First-principles data

Formula  Symmetry  Case  Method  Remark  Result  experimental value
H-lanthanum orthoborate  -  -  PET-MAD-S 1.6 (machine-learned potential)  -  mean atomic volume 12.8 A^3/atom  volume = 12.86 Å³/atom (diffraction)
Pt3LiPd  P2/m  -  PET-OMat-S (machine-learned potential)  -  enthalpy of formation -0.33 eV/atom  -
La3TiO6  Pm  -  MACE-MPA-0 (machine-learned potential)  -  wavenumber of the lowest-lying optical phonon at the Brillouin zone centre (negative if imaginary) 78.84 cm^-1  -
WNbAl6  C2/m  -  PBEsol  -  mean atomic volume 15.3 A^3/atom  -
V6PbGe  P-6m2  -  PBEsol  -  density of states within about 0.2 eV of the Fermi energy 1.268 states/eV per atom  -
Ta2WCo9  R3m  -  PET-OMat-S (machine-learned potential)  -  wavenumber of the lowest-lying optical phonon at the Brillouin zone centre (negative if imaginary) 93.97 cm^-1  -
zirconium monoarsenide  P6_3/mmc  started as NiAs type  PET-OMat-S (machine-learned potential)  -  mean atomic volume 21.0 A^3/atom  -
ZnTiIr2  Fm-3m  -1.6% biaxial strain in the (111) plane  PBE  doubtful  density of states within about 0.2 eV of the Fermi energy 0.100 states/eV per atom  -
germanium(II) telluride  -  2D form, -1.5% biaxial strain in its plane  PBEsol  -  conduction-band effective mass 0.07 m0  -
ordered Sc0.6Al0.4N  R-3m  -1.5% biaxial strain in the (0001) plane  AM05  -  ΔE vs. the undeformed cell 8.227 meV/atom; mean in-plane stress σ∥ (positive = tensile) -8.689 GPa  -
Mo2NbN3  P-6  +1.5% uniaxial strain along [0001]  revTPSS  -  density of states within about 0.2 eV of the Fermi energy 0.799 states/eV per atom  -
PbSiGe2  P3m1  -  PET-OMAD-S (machine-learned potential)  -  elastic stiffness constant C44 18.05 GPa  -
NbPI  P-6m2  at 2 GPa  rev-vdW-DF2  -  mean atomic volume 22.0 A^3/atom  -
CaPbZr2O6  Amm2  -  HSE06@PBE  -  calculated bandgap 4.44 eV  -
Ba10InAl10Sn  Pmm2  -  r2SCAN+SOC  -  density of states within about 0.4 eV of the Fermi energy 0.498 states/eV per atom  -
Ga3P2As  P3m1  -  PBEsol  -  orientationally averaged effective hole mass (harmonic average) 0.162 m0; arithmetic mean of the Voigt and Reuss shear moduli 49.79 GPa; Young's modulus (Voigt–Reuss–Hill average) 123.6 GPa; elastic stiffness constant C11 154.6 GPa; elastic stiffness constant C12 46.92 GPa  -
ordered SnS0.5Se1.5  P-3m1  on the lattice of Mo2SSe3  PBE+D3(BJ)  -  density of states within about 0.4 eV of the Fermi energy 0.555 states/eV per atom  -
yttrium(III) oxide  P4_2/mcm  -  PBEsol  -  enthalpy of formation -3.37 eV/atom  Y2O3 (cubic, Ia-3): formation enthalpy = -1905 kJ/mol (298 K)
TiV2TaO8  Pm  -  LDA  -  density of states within about 0.4 eV of the Fermi energy 0.373 states/eV per atom; spin polarisation near the Fermi level 86.19 %; maximum site-projected spin moment 1.111 μ_B  -
ordered Mg0.5Zn0.5O  P3m1  -  rigid-ion Morse (force field)  -  Debye characteristic temperature from elastic data 418.6 K  -
ordered SnTe0.5S0.5  P4/mmm  on the lattice of Pb2TeS  r2SCAN  -  mean NN distance 3.141 Å; average of the 6 shortest interatomic distances from the Sn site 3.145 Å  -
AlGaP2O8  C2  -  r2SCAN  -  mean atomic volume 14.3 A^3/atom  -
2H-zinc(II) sulfide  -  +2.25% uniaxial strain along [0001], other dimensions held  rev-vdW-DF2  -  applied uniaxial stress (σ > 0 for tension) 2.827 GPa  -
RhCo2Pt3  P4/mmm  +1% uniaxial strain along [100], other dimensions held  PBE  -  net spin moment 0.81 μ_B/atom  -
HfZrS2Se2  -  2D form, -1.5% biaxial strain in its plane  SevenNet-l3i5 (machine-learned potential)  -  ΔE vs. the undeformed cell 4.679 meV/atom; average in-plane stress σ2D (+ tensile, − compressive) -1.284 N/m  -
lead ferrotantalate  P4/mmm  -  MACE-MPA-0 (machine-learned potential)  -  mean atomic volume 13.3 A^3/atom  -
rhombohedral scandium(III) fluoride  R-3c  -  HSE06  -  calculated direct gap Eg,dir 8.843 eV  -
ordered W0.5Mo0.5Se2  -  2D form, +0.75% uniaxial strain along a shortest lattice vector  PBEsol  doubtful: the k-points may have missed a band edge, or a crossing of bands  calculated bandgap 1.55 eV  -
Fe6PtCu  P4/mmm  on the lattice of Fe6PtAu  PBEsol  -  net spin moment 2.02 μ_B/atom  -
NaNdO2  I4_1/amd  -  PBEsol+U  not the ground state; doubtful: the cell isn't fully relaxed  mean atomic volume 14.8 A^3/atom  -
TaSeS  -  2D form  PBEsol  -  density of states within about 0.2 eV of the Fermi energy 0.769 states/eV per atom  -
brookite TiO2  Pbca  -1.5% uniaxial strain along [010]  mBJ  -  calculated bandgap 3.25 eV  unstrained TiO2 (brookite, Pbca): band gap = 3.0 eV